Relaxed structures from a DFT study of Pd on Dy's site in Dy2O3 (Ia-3)

They can include metastable forms and reference structures, such as a clean host or a free molecule. Learned potentials proposed many of the starting structures, and made any amorphous part.

A periodic cell (Dy31O48Pd, charge +1), relaxed in r2SCAN:
80
Lattice="0 0 -10.5989 0 10.5989 0 10.5989 0 0" pbc="T T T"
Dy 5.29 0.043 -10.597
Dy 0.041 0.05 -10.569
Dy 7.953 2.317 -10.596
Dy 5.284 5.295 -10.598
Dy 10.578 5.318 -10.596
Dy 7.947 7.628 -10.577
Dy 2.662 8.326 -10.561
O 3.618 1.33 -9.499
O 6.778 3.931 -9.547
O 1.493 6.699 -9.541
O 9.174 9.241 -9.542
O 9.545 1.5 -9.217
O 1.016 3.825 -9.229
O 6.288 6.837 -9.218
O 6.657 1.056 -9.105
O 3.907 4.237 -9.104
O 9.21 6.367 -9.075
O 4.242 9.283 -9.092
O 1.542 9.62 -8.992
Dy 5.277 2.638 -8.304
Dy 0.029 7.953 -8.264
Dy 2.295 5.292 -7.944
Dy 7.597 5.293 -7.944
Pd 3.055 10.593 -7.942
Dy 8.292 10.592 -7.944
Dy 0.027 2.633 -7.625
Dy 5.276 7.947 -7.585
O 1.54 0.963 -6.891
O 4.245 1.302 -6.796
O 9.21 4.217 -6.814
O 3.907 6.349 -6.784
O 6.654 9.53 -6.783
O 6.291 3.75 -6.669
O 1.015 6.759 -6.66
O 9.545 9.085 -6.671
O 3.591 9.259 -6.402
O 9.174 1.344 -6.344
O 1.493 3.885 -6.346
O 6.777 6.655 -6.342
Dy 2.664 2.259 -5.326
Dy 7.947 2.957 -5.31
Dy 5.283 5.292 -5.291
Dy 10.578 5.268 -5.292
Dy 2.598 7.579 -5.29
Dy 7.952 8.269 -5.293
Dy 0.042 10.534 -5.319
Dy 5.291 10.545 -5.29
O 6.768 1.335 -4.282
O 3.792 3.904 -4.266
O 9.1 6.66 -4.24
O 1.491 9.197 -4.199
O 1.056 1.488 -3.985
O 9.526 3.782 -3.934
O 4.235 6.798 -3.922
O 6.34 9.081 -3.917
O 3.927 1.026 -3.831
O 6.664 4.235 -3.811
O 1.347 6.323 -3.795
O 9.239 9.554 -3.814
Dy 5.289 2.646 -2.998
Dy 10.589 7.937 -2.959
Dy 2.981 5.293 -2.645
Dy 8.269 5.292 -2.644
Dy 2.312 10.592 -2.644
Dy 7.611 10.592 -2.644
Dy 10.591 2.648 -2.33
Dy 5.288 7.943 -2.29
O 9.241 1.029 -1.474
O 1.348 4.262 -1.495
O 6.663 6.351 -1.478
O 3.926 9.561 -1.457
O 6.342 1.507 -1.373
O 4.236 3.79 -1.367
O 9.525 6.804 -1.354
O 1.055 9.097 -1.304
O 1.492 1.387 -1.088
O 9.102 3.925 -1.049
O 3.791 6.683 -1.022
O 6.773 9.249 -1.012
Dy 2.6 3.005 0

A periodic cell (Dy31O48Pd, charge +3), relaxed in r2SCAN with forces of up to 0.13 eV/Å left:
80
Lattice="0 0 -10.5989 0 10.5989 0 10.5989 0 0" pbc="T T T"
Dy 7.947 7.634 -10.592
O 6.778 3.937 -9.558
O 3.698 1.328 -9.506
O 1.491 6.825 -9.489
O 9.229 9.234 -9.526
O 9.525 1.526 -9.263
O 1.027 3.878 -9.257
O 6.298 6.837 -9.226
O 6.675 1.058 -9.11
O 3.917 4.247 -9.118
O 9.2 6.339 -9.072
O 4.237 9.221 -9.148
O 1.315 10.103 -8.464
Dy 5.306 2.664 -8.324
Dy 10.511 7.849 -8.198
Pd 3.362 10.597 -7.95
Dy 8.308 0.001 -7.948
Dy 2.315 5.3 -7.948
Dy 7.567 5.299 -7.949
Dy 10.51 2.753 -7.699
Dy 5.307 7.934 -7.573
O 1.327 0.488 -7.438
O 9.199 4.26 -6.823
O 3.917 6.351 -6.778
O 6.675 9.542 -6.786
O 4.232 1.377 -6.75
O 6.298 3.76 -6.67
O 1.028 6.722 -6.64
O 9.524 9.074 -6.633
O 9.232 1.365 -6.37
O 1.49 3.774 -6.407
O 3.699 9.27 -6.392
O 6.778 6.662 -6.339
Dy 7.948 2.965 -5.305
Dy -0.001 5.259 -5.268
Dy 5.303 5.306 -5.293
Dy 2.618 7.595 -5.293
Dy 7.946 8.245 -5.282
Dy 5.337 10.55 -5.275
Dy 2.741 2.348 -5.243
Dy 10.548 10.498 -5.227
O 6.806 1.346 -4.277
O 3.792 3.908 -4.258
O 9.136 6.657 -4.241
O 1.492 9.211 -4.196
O 1.093 1.499 -4.053
O 9.532 3.783 -3.941
O 4.248 6.8 -3.928
O 6.358 9.095 -3.921
O 3.96 1.048 -3.815
O 6.674 4.241 -3.815
O 1.371 6.325 -3.796
O 9.245 9.541 -3.783
Dy 5.327 2.654 -2.974
Dy 0.015 7.916 -2.945
Dy 2.346 0 -2.649
Dy 7.613 0 -2.649
Dy 2.997 5.299 -2.649
Dy 8.277 5.3 -2.649
Dy 0.015 2.684 -2.352
Dy 5.327 7.945 -2.323
O 9.244 1.058 -1.515
O 1.372 4.274 -1.501
O 6.674 6.358 -1.483
O 3.961 9.551 -1.483
O 6.359 1.504 -1.378
O 4.248 3.799 -1.37
O 9.531 6.816 -1.357
O 1.093 9.1 -1.244
O 1.491 1.388 -1.102
O 9.136 3.943 -1.057
O 3.792 6.691 -1.04
O 6.806 9.253 -1.021
Dy 10.547 0.101 -0.07
Dy 2.742 8.252 -0.053
Dy 5.338 0.049 -0.022
Dy 7.946 2.354 -0.016
Dy 2.617 3.004 -0.005
Dy -0.001 5.341 -0.03
Dy 5.303 5.293 -0.005

A periodic cell (Dy31O48Pd, charge +3, atomic moments summing to 1.8 μB), relaxed in r2SCAN with forces of up to 0.65 eV/Å left:
80
Lattice="0 0 -10.5989 0 10.5989 0 10.5989 0 0" pbc="T T T"
O 6.782 3.936 -9.548
O 1.478 6.804 -9.494
O 9.189 9.23 -9.537
O 3.769 1.268 -9.443
O 9.494 1.534 -9.263
O 1.042 3.856 -9.254
O 6.33 6.822 -9.235
O 4.166 9.092 -9.225
O 6.649 1.047 -9.108
O 3.923 4.233 -9.111
O 9.216 6.34 -9.081
O 1.083 10.131 -8.483
Dy 5.324 2.69 -8.28
Dy 10.519 7.874 -8.198
Pd 3.628 0 -7.948
Dy 8.289 0 -7.948
Dy 2.315 5.301 -7.949
Dy 7.593 5.298 -7.95
Dy 10.517 2.727 -7.7
Dy 5.322 7.908 -7.616
O 1.094 0.462 -7.423
O 9.217 4.26 -6.816
O 3.923 6.365 -6.784
O 6.648 9.549 -6.791
O 4.165 1.508 -6.671
O 6.331 3.776 -6.661
O 1.042 6.745 -6.642
O 9.494 9.064 -6.634
O 3.769 9.33 -6.452
O 9.194 1.369 -6.359
O 1.478 3.795 -6.406
O 6.783 6.662 -6.351
Dy 5.356 0.024 -5.257
Dy 7.97 2.983 -5.296
Dy 0.003 5.268 -5.281
Dy 5.317 5.308 -5.291
Dy 2.631 7.592 -5.291
Dy 7.928 8.251 -5.279
Dy 2.714 2.374 -5.221
Dy 10.538 10.507 -5.242
O 6.819 1.367 -4.265
O 3.807 3.926 -4.247
O 9.137 6.662 -4.247
O 1.515 9.218 -4.236
O 1.065 1.482 -4.029
O 9.559 3.793 -3.931
O 4.257 6.805 -3.938
O 6.341 9.123 -3.925
O 3.957 1.062 -3.79
O 6.684 4.25 -3.81
O 1.398 6.339 -3.812
O 9.242 9.535 -3.785
Dy 5.332 2.662 -2.967
Dy 0.015 7.926 -2.96
Dy 2.34 0.001 -2.649
Dy 7.62 0 -2.649
Dy 3.01 5.3 -2.648
Dy 8.294 5.3 -2.649
Dy 0.015 2.673 -2.338
Dy 5.331 7.937 -2.331
O 9.241 1.065 -1.514
O 1.398 4.26 -1.486
O 6.683 6.348 -1.489
O 3.956 9.538 -1.507
O 6.341 1.476 -1.373
O 4.257 3.794 -1.359
O 9.558 6.807 -1.367
O 1.065 9.116 -1.268
O 1.513 1.381 -1.06
O 9.137 3.937 -1.051
O 3.807 6.674 -1.05
O 6.819 9.232 -1.034
Dy 10.536 0.09 -0.057
Dy 2.715 8.227 -0.075
Dy 7.928 2.348 -0.018
Dy 2.63 3.007 -0.007
Dy 0.002 5.331 -0.017
Dy 5.315 5.291 -0.005
Dy 7.968 7.615 -0.002
Dy 5.356 10.575 -0.041

A periodic cell (Dy31O48Pd, charge -3), relaxed in r2SCAN:
80
Lattice="0 0 -10.5989 0 10.5989 0 10.5989 0 0" pbc="T T T"
Dy 0.01 0.001 -10.596
Dy 5.299 0.01 -10.584
Dy 5.28 5.323 -10.577
Dy 7.926 7.609 -10.579
Dy 2.702 8.347 -10.51
O 3.99 1.527 -9.806
O 6.789 3.925 -9.569
O 1.496 6.666 -9.59
O 9.084 9.222 -9.563
O 4.571 8.889 -9.473
O 9.55 1.502 -9.24
O 1.031 3.818 -9.238
O 6.379 6.742 -9.196
O 1.292 9.565 -9.177
O 6.709 1.044 -9.104
O 3.905 4.292 -9.102
O 9.241 6.33 -9.109
Dy 5.247 2.596 -8.321
Dy 0.047 7.969 -8.268
Dy 2.28 5.311 -7.952
Dy 8.293 10.594 -7.955
Dy 7.597 5.303 -7.944
Dy 0.007 2.644 -7.611
Dy 5.23 8 -7.609
Pd 2.564 9.492 -7.565
O 9.225 4.252 -6.778
O 3.905 6.289 -6.788
O 6.677 9.571 -6.816
O 1.295 1.195 -6.725
O 6.379 3.849 -6.693
O 0.943 6.691 -6.667
O 9.518 9.079 -6.685
O 4.437 1.712 -6.516
O 9.073 1.356 -6.352
O 1.505 3.955 -6.332
O 6.775 6.685 -6.335
O 3.96 9.119 -6.068
Dy 2.661 2.279 -5.369
Dy 0.111 10.552 -5.408
Dy 5.296 0.061 -5.346
Dy 7.929 2.985 -5.322
Dy 5.275 5.292 -5.317
Dy 10.584 5.265 -5.282
Dy 2.592 7.59 -5.342
Dy 7.927 8.301 -5.304
O 6.809 1.396 -4.238
O 3.782 3.941 -4.239
O 9.073 6.662 -4.242
O 1.486 9.193 -4.208
O 1.036 1.463 -3.911
O 9.516 3.779 -3.914
O 4.252 6.787 -3.92
O 6.361 9.119 -3.927
O 3.921 1.049 -3.78
O 6.657 4.259 -3.804
O 1.338 6.334 -3.789
O 9.241 9.55 -3.825
Dy 5.282 2.651 -2.992
Dy 10.585 7.963 -2.982
Dy 7.628 0.006 -2.676
Dy 2.992 5.321 -2.652
Dy 2.299 10.593 -2.652
Dy 8.268 5.295 -2.645
Dy 0.005 2.632 -2.321
Dy 5.284 7.976 -2.315
O 9.233 1.054 -1.505
O 1.356 4.262 -1.527
O 6.653 6.345 -1.494
O 3.924 9.57 -1.525
O 6.389 1.514 -1.405
O 4.257 3.844 -1.388
O 9.525 6.797 -1.37
O 1.037 9.105 -1.373
O 1.483 1.383 -1.053
O 6.85 9.221 -1.106
O 9.098 3.932 -1.047
O 3.786 6.687 -1.044
Dy 7.941 2.311 -0.006
Dy 2.665 2.99 -0.003
Dy 0.001 5.314 -0.005

A periodic cell (Dy31O48Pd, charge -2, atomic moments summing to 1 μB), relaxed in r2SCAN with forces of up to 0.15 eV/Å left:
80
Lattice="0 0 -10.5989 0 10.5989 0 10.5989 0 0" pbc="T T T"
Dy 5.281 5.319 -10.583
Dy 7.942 7.606 -10.595
Dy 2.642 8.319 -10.582
Dy 5.257 10.586 -10.53
O 3.984 1.537 -9.792
O 6.791 3.937 -9.571
O 1.493 6.669 -9.569
O 9.083 9.226 -9.567
O 4.286 8.969 -9.257
O 9.551 1.502 -9.243
O 1.034 3.803 -9.234
O 6.363 6.789 -9.209
O 1.278 9.576 -9.211
O 6.7 1.028 -9.091
O 3.909 4.295 -9.103
O 9.24 6.346 -9.106
Dy 5.257 2.604 -8.316
Dy 0.027 7.972 -8.288
Dy 2.288 5.294 -7.956
Dy 8.305 10.594 -7.957
Dy 7.608 5.299 -7.948
Dy 0.038 2.602 -7.614
Dy 5.283 7.977 -7.574
Pd 2.611 9.77 -7.633
O 1.355 1.026 -6.763
O 9.251 4.237 -6.81
O 3.908 6.328 -6.801
O 6.703 9.561 -6.806
O 6.391 3.851 -6.695
O 0.999 6.738 -6.676
O 9.544 9.081 -6.674
O 4.453 1.712 -6.514
O 9.101 1.361 -6.349
O 1.509 3.904 -6.349
O 6.788 6.674 -6.331
O 3.959 9.158 -6.1
Dy 2.683 2.253 -5.361
Dy 5.327 0.066 -5.346
Dy 7.941 2.988 -5.326
Dy 0.002 5.268 -5.306
Dy 5.279 5.273 -5.321
Dy 2.627 7.603 -5.322
Dy 7.939 8.294 -5.293
Dy 0.048 10.571 -5.336
O 3.786 3.922 -4.25
O 9.094 6.653 -4.262
O 6.832 1.394 -4.221
O 1.487 9.204 -4.233
O 1.038 1.472 -3.923
O 9.531 3.793 -3.932
O 4.254 6.78 -3.93
O 6.363 9.11 -3.92
O 3.933 1.034 -3.782
O 6.66 4.254 -3.81
O 1.358 6.334 -3.811
O 9.228 9.539 -3.799
Dy 5.289 2.641 -2.983
Dy 10.59 7.944 -2.997
Dy 2.994 5.305 -2.663
Dy 8.274 5.296 -2.655
Dy 2.307 10.598 -2.654
Dy 7.6 10.591 -2.644
Dy 0 2.644 -2.327
Dy 5.288 7.965 -2.32
O 9.212 1.066 -1.516
O 1.351 4.271 -1.526
O 6.659 6.343 -1.5
O 3.917 9.55 -1.495
O 6.348 1.481 -1.372
O 4.262 3.846 -1.392
O 9.542 6.787 -1.377
O 1.024 9.107 -1.397
O 1.478 1.385 -1.067
O 9.091 3.928 -1.051
O 3.788 6.684 -1.051
O 6.8 9.208 -1.054
Dy 10.587 0.013 -0.027
Dy 7.924 2.304 -0.002
Dy 2.666 2.992 -0.015
Dy 10.593 5.296 0

A periodic cell (Dy31O48Pd, atomic moments summing to 0.9 μB), relaxed in r2SCAN with forces of up to 0.12 eV/Å left:
80
Lattice="0 0 -10.5989 0 10.5989 0 10.5989 0 0" pbc="T T T"
Dy 0.031 0.048 -10.587
Dy 5.297 0.034 -10.576
Dy 5.286 5.314 -10.597
Dy 7.947 7.627 -10.589
Dy 2.663 8.339 -10.561
O 3.857 1.466 -9.72
O 6.779 3.934 -9.56
O 1.493 6.704 -9.55
O 9.157 9.239 -9.555
O 9.555 1.511 -9.233
O 1.022 3.826 -9.237
O 6.306 6.839 -9.228
O 6.693 1.05 -9.102
O 3.909 4.272 -9.109
O 9.214 6.358 -9.087
O 4.177 9.27 -9.091
O 1.445 9.621 -9.027
Dy 5.264 2.619 -8.335
Dy 0.019 7.954 -8.272
Pd 2.903 0.001 -7.953
Dy 8.309 0 -7.951
Dy 2.296 5.299 -7.951
Dy 7.587 5.3 -7.952
Dy 0.02 2.645 -7.631
Dy 5.264 7.98 -7.568
O 1.446 0.979 -6.877
O 4.178 1.329 -6.811
O 9.214 4.24 -6.817
O 3.909 6.327 -6.793
O 6.694 9.549 -6.8
O 6.306 3.761 -6.675
O 1.023 6.773 -6.666
O 9.555 9.088 -6.67
O 1.494 3.895 -6.352
O 9.157 1.36 -6.347
O 6.779 6.666 -6.343
O 3.857 9.132 -6.182
Dy 2.664 2.26 -5.342
Dy 7.947 2.972 -5.314
Dy 5.286 5.285 -5.306
Dy 10.588 5.281 -5.299
Dy 2.635 7.577 -5.283
Dy 7.951 8.28 -5.299
Dy 0.032 10.551 -5.316
Dy 5.297 10.565 -5.326
O 6.8 1.368 -4.261
O 3.793 3.901 -4.279
O 9.104 6.666 -4.25
O 1.494 9.207 -4.218
O 1.057 1.491 -3.976
O 9.536 3.794 -3.939
O 4.253 6.771 -3.912
O 6.356 9.097 -3.926
O 3.934 1.041 -3.834
O 6.669 4.247 -3.813
O 1.349 6.325 -3.788
O 9.242 9.555 -3.814
Dy 5.299 2.645 -2.998
Dy 0 7.944 -2.972
Dy 2.324 0 -2.652
Dy 7.613 0 -2.652
Dy 2.994 5.299 -2.652
Dy 8.277 5.3 -2.652
Dy 0 2.655 -2.332
Dy 5.299 7.954 -2.306
O 9.241 1.045 -1.49
O 1.349 4.274 -1.516
O 6.669 6.351 -1.491
O 3.934 9.558 -1.469
O 6.356 1.502 -1.377
O 4.253 3.828 -1.392
O 9.536 6.806 -1.365
O 1.056 9.108 -1.329
O 1.494 1.392 -1.086
O 9.104 3.933 -1.054
O 3.793 6.698 -1.025
O 6.8 9.232 -1.043
Dy 7.951 2.319 -0.005
Dy 2.635 3.021 -0.021
Dy 10.588 5.318 -0.006

A periodic cell (Dy31O48Pd, charge +2, atomic moments summing to 0.9 μB), relaxed in r2SCAN with forces of up to 0.12 eV/Å left:
80
Lattice="0 0 -10.5989 0 10.5989 0 10.5989 0 0" pbc="T T T"
Dy 0.02 0.054 -10.582
Dy 7.95 2.325 -10.594
Dy 10.575 5.323 -10.591
Dy 7.951 7.626 -10.581
Dy 2.667 8.316 -10.574
O 6.778 3.93 -9.54
O 1.489 6.71 -9.535
O 9.179 9.239 -9.541
O 3.562 1.282 -9.424
O 9.536 1.501 -9.22
O 1.016 3.832 -9.233
O 6.29 6.839 -9.222
O 6.644 1.057 -9.103
O 3.909 4.218 -9.103
O 9.21 6.367 -9.071
O 4.221 9.291 -9.091
O 1.552 9.643 -8.973
Dy 5.29 2.651 -8.285
Dy 0.013 7.941 -8.256
Dy 2.3 5.293 -7.944
Dy 7.599 5.292 -7.943
Pd 3.021 10.593 -7.945
Dy 8.29 10.592 -7.943
Dy 0.013 2.644 -7.633
Dy 5.289 7.935 -7.602
O 1.551 0.944 -6.914
O 4.222 1.294 -6.798
O 9.21 4.218 -6.816
O 3.909 6.366 -6.784
O 6.643 9.528 -6.784
O 6.291 3.747 -6.665
O 1.015 6.753 -6.656
O 9.536 9.085 -6.668
O 3.555 9.303 -6.466
O 1.49 3.876 -6.353
O 9.179 1.346 -6.346
O 6.777 6.655 -6.348
Dy 2.666 2.269 -5.315
Dy 7.951 2.959 -5.306
Dy 5.287 5.295 -5.289
Dy 10.575 5.262 -5.298
Dy 2.59 7.573 -5.287
Dy 7.95 8.261 -5.294
Dy 0.021 10.532 -5.307
Dy 5.315 10.566 -5.28
O 6.774 1.336 -4.282
O 3.796 3.903 -4.267
O 9.108 6.66 -4.239
O 1.506 9.2 -4.213
O 1.059 1.486 -3.983
O 9.53 3.781 -3.932
O 4.235 6.802 -3.926
O 6.343 9.088 -3.918
O 3.934 1.028 -3.832
O 6.666 4.235 -3.813
O 1.364 6.328 -3.803
O 9.246 9.555 -3.811
Dy 5.293 2.649 -2.994
Dy 10.589 7.937 -2.955
Dy 2.998 5.292 -2.645
Dy 8.268 5.293 -2.644
Dy 2.323 10.593 -2.644
Dy 7.614 10.591 -2.645
Dy 10.589 2.649 -2.334
Dy 5.293 7.937 -2.295
O 9.246 1.032 -1.478
O 1.364 4.258 -1.486
O 6.665 6.351 -1.476
O 3.934 9.558 -1.457
O 6.343 1.498 -1.371
O 4.235 3.785 -1.363
O 9.53 6.805 -1.357
O 1.059 9.1 -1.305
O 1.506 1.386 -1.075
O 9.107 3.926 -1.049
O 3.796 6.683 -1.022
O 6.775 9.249 -1.008
Dy 5.316 0.02 -0.01
Dy 2.591 3.012 -0.003
Dy 5.287 5.291 0

A periodic cell (Dy31O48Pd, charge -2, atomic moments summing to 1 μB), relaxed in r2SCAN with forces of up to 0.16 eV/Å left:
80
Lattice="0 0 -10.5989 0 10.5989 0 10.5989 0 0" pbc="T T T"
Pd 10.555 10.533 -10.596
O 6.769 3.944 -9.569
O 1.494 6.668 -9.568
O 3.803 1.388 -9.55
O 8.988 9.208 -9.458
O 1.059 3.819 -9.222
O 6.352 6.801 -9.234
O 4.293 9.125 -9.22
O 6.621 1.039 -9.107
O 3.931 4.274 -9.104
O 9.227 6.331 -9.121
O 1.41 9.503 -9.084
O 9.278 1.815 -9.019
Dy 5.296 2.657 -8.302
Dy 10.581 8.01 -8.334
Dy 2.968 0.004 -7.983
Dy 8.312 0.078 -7.981
Dy 2.306 5.32 -7.964
Dy 7.615 5.288 -7.968
Dy 10.59 2.677 -7.596
Dy 5.327 7.978 -7.618
O 1.383 1.064 -6.802
O 9.226 4.292 -6.767
O 3.944 6.359 -6.816
O 6.687 9.585 -6.794
O 4.256 1.511 -6.673
O 6.349 3.808 -6.672
O 1.037 6.813 -6.696
O 9.57 9.127 -6.672
O 6.807 6.68 -6.359
O 3.819 9.237 -6.36
O 9.122 1.395 -6.26
O 1.527 3.966 -6.328
Dy 0.005 0.013 -5.307
Dy 5.306 0.011 -5.306
Dy 2.645 2.309 -5.295
Dy 7.968 3.007 -5.28
Dy 0.007 5.312 -5.302
Dy 5.306 5.311 -5.307
Dy 2.644 7.619 -5.329
Dy 7.965 8.316 -5.319
O 6.792 1.385 -4.255
O 3.807 3.942 -4.258
O 9.087 6.664 -4.282
O 1.488 9.229 -4.346
O 1.044 1.497 -3.942
O 9.573 3.811 -3.914
O 4.26 6.81 -3.943
O 6.35 9.104 -3.944
O 3.928 1.043 -3.822
O 6.667 4.267 -3.799
O 1.387 6.338 -3.838
O 9.226 9.558 -3.813
Dy 5.288 2.644 -2.995
Dy 0.02 7.953 -3.009
Dy 8.307 5.302 -2.652
Dy 7.633 0.017 -2.631
Dy 2.993 5.325 -2.646
Dy 2.301 10.559 -2.631
Dy 0.024 2.598 -2.27
Dy 5.312 7.964 -2.313
O 1.317 8.844 -1.582
O 9.184 1.108 -1.524
O 1.381 4.284 -1.494
O 6.679 6.348 -1.508
O 3.987 9.578 -1.505
O 6.31 1.49 -1.393
O 4.257 3.816 -1.379
O 9.552 6.799 -1.39
O 1.611 1.415 -1.153
O 6.803 9.227 -1.062
O 9.111 3.95 -1.048
O 3.833 6.678 -1.049
Dy 5.305 0.008 -0.006
Dy 7.962 2.323 -0.01
Dy 2.635 2.977 -0.015
Dy 0.005 5.308 -0.008
Dy 5.301 5.31 -0.007
Dy 7.969 7.638 -0.003
Dy 2.642 8.301 -0.006

A periodic cell (Dy31O48Pd, charge -2, atomic moments summing to 1 μB), relaxed in r2SCAN with forces of up to 0.14 eV/Å left:
80
Lattice="0 0 -10.5989 0 10.5989 0 10.5989 0 0" pbc="T T T"
Dy 7.951 7.598 -10.588
Dy 2.623 8.296 -10.555
Pd 0.429 0.134 -10.393
O 3.845 1.385 -9.569
O 6.802 3.904 -9.574
O 1.496 6.626 -9.57
O 8.913 9.065 -9.365
O 9.547 1.533 -9.197
O 1.059 3.8 -9.217
O 6.324 6.763 -9.223
O 4.294 9.12 -9.226
O 6.692 1.03 -9.113
O 3.944 4.253 -9.091
O 9.207 6.252 -9.124
O 1.462 9.328 -8.853
Dy 5.324 2.634 -8.316
Dy 10.536 7.929 -8.281
Dy 2.98 0.005 -7.979
Dy 2.308 5.299 -7.958
Dy 7.599 5.271 -7.965
Dy 8.324 10.589 -7.986
Dy 0.01 2.631 -7.617
Dy 5.317 7.964 -7.612
O 1.389 1.055 -6.797
O 9.228 4.251 -6.792
O 3.934 6.348 -6.801
O 6.678 9.557 -6.785
O 4.268 1.504 -6.682
O 6.349 3.794 -6.669
O 1.038 6.763 -6.667
O 9.563 9.086 -6.623
O 9.128 1.377 -6.313
O 1.511 3.927 -6.34
O 6.801 6.664 -6.347
O 3.813 9.226 -6.35
Dy 2.654 2.298 -5.304
Dy 7.966 2.987 -5.291
Dy 0.007 5.296 -5.295
Dy 5.298 5.296 -5.303
Dy 2.636 7.611 -5.321
Dy 7.953 8.292 -5.294
Dy 0.011 10.593 -5.304
Dy 5.3 10.595 -5.315
O 6.777 1.377 -4.275
O 3.802 3.934 -4.257
O 9.108 6.67 -4.251
O 1.494 9.217 -4.273
O 1.043 1.497 -3.977
O 9.553 3.826 -3.938
O 4.251 6.799 -3.936
O 6.327 9.089 -3.946
O 3.93 1.039 -3.817
O 6.671 4.254 -3.808
O 1.374 6.354 -3.807
O 9.226 9.541 -3.801
Dy 5.292 2.638 -2.996
Dy 0.013 7.976 -2.959
Dy 7.617 0.013 -2.652
Dy 2.991 5.315 -2.635
Dy 8.298 5.297 -2.647
Dy 2.307 10.587 -2.629
Dy 0.014 2.631 -2.325
Dy 5.293 7.956 -2.303
O 9.112 1.221 -1.702
O 1.38 4.314 -1.49
O 6.65 6.323 -1.519
O 3.956 9.567 -1.491
O 6.304 1.486 -1.383
O 4.254 3.812 -1.382
O 9.55 6.799 -1.377
O 1.16 9.047 -1.393
O 1.631 1.515 -1.245
O 6.804 9.211 -1.068
O 9.107 3.953 -1.042
O 3.808 6.683 -1.029
Dy 8.027 2.258 -0.044
Dy 2.639 2.978 -0.005
Dy 0.008 5.291 -0.007
Dy 5.302 5.283 -0.006
Dy 5.321 10.597 -0.004

A periodic cell (Dy31O48Pd, charge -2, atomic moments summing to 1 μB), relaxed in r2SCAN with forces of up to 0.20 eV/Å left:
80
Lattice="0 0 -10.5989 0 10.5989 0 10.5989 0 0" pbc="T T T"
Dy 7.961 7.597 -10.592
Dy 2.598 8.323 -10.57
O 6.807 3.905 -9.573
O 1.499 6.641 -9.565
O 3.819 1.379 -9.547
O 8.898 9.058 -9.344
O 9.524 1.511 -9.211
O 1.06 3.799 -9.221
O 6.343 6.766 -9.22
O 4.299 9.11 -9.222
O 6.671 1.031 -9.111
O 3.96 4.266 -9.083
O 9.224 6.267 -9.115
O 1.476 9.386 -8.912
Dy 5.32 2.634 -8.302
Dy 10.568 7.963 -8.297
Dy 2.309 5.298 -7.959
Dy 7.617 5.268 -7.966
Dy 2.991 10.594 -7.955
Dy 8.313 10.596 -7.976
Dy 0.007 2.618 -7.636
Dy 5.324 7.957 -7.612
O 1.39 1.052 -6.796
O 9.237 4.242 -6.792
O 3.941 6.344 -6.798
O 6.682 9.554 -6.78
O 4.281 1.507 -6.662
O 6.359 3.791 -6.664
O 1.044 6.774 -6.674
O 9.572 9.094 -6.625
O 9.126 1.377 -6.318
O 1.511 3.929 -6.345
O 6.811 6.659 -6.347
O 3.826 9.22 -6.338
Dy 2.653 2.301 -5.307
Dy 7.98 2.982 -5.282
Dy 0.011 5.296 -5.3
Dy 5.309 5.296 -5.3
Dy 2.639 7.609 -5.316
Dy 7.965 8.291 -5.292
Dy 0.009 10.596 -5.3
Dy 5.309 10.596 -5.3
O 6.791 1.372 -4.261
O 3.807 3.933 -4.253
O 9.108 6.663 -4.255
O 1.492 9.216 -4.282
O 1.045 1.499 -3.975
O 9.575 3.82 -3.926
O 4.26 6.8 -3.935
O 6.336 9.085 -3.938
O 3.935 1.038 -3.819
O 6.678 4.248 -3.802
O 1.381 6.351 -3.807
O 9.227 9.54 -3.802
Dy 5.294 2.635 -2.989
Dy 0.013 7.975 -2.964
Dy 3 5.322 -2.634
Dy 8.31 5.293 -2.64
Dy 2.304 10.595 -2.624
Dy 7.626 10.597 -2.645
Dy 0.048 2.629 -2.303
Dy 5.297 7.958 -2.296
O 9.139 1.207 -1.688
O 1.392 4.324 -1.485
O 6.658 6.325 -1.518
O 3.946 9.562 -1.488
O 6.318 1.483 -1.377
O 4.275 3.825 -1.379
O 9.557 6.794 -1.379
O 1.096 9.08 -1.388
O 1.715 1.533 -1.255
O 6.798 9.213 -1.053
O 9.118 3.95 -1.034
O 3.811 6.686 -1.026
Dy 8.02 2.268 -0.029
Dy 2.656 2.993 -0.007
Dy 0.009 5.296 -0.001
Dy 5.31 5.295 0
Pd 0.007 10.594 -0.002
Dy 5.309 10.595 -0.001
